Benchmark for Cs7Au5O2 (Immm)

Volume
- calculated, r2SCAN: 35.86 Å³/atom
- calculated, PBE: 38.19 Å³/atom
- calculated, r2SCAN+rVV10: 34.1 Å³/atom
- experiment: 35.40 Å³/atom (diffraction)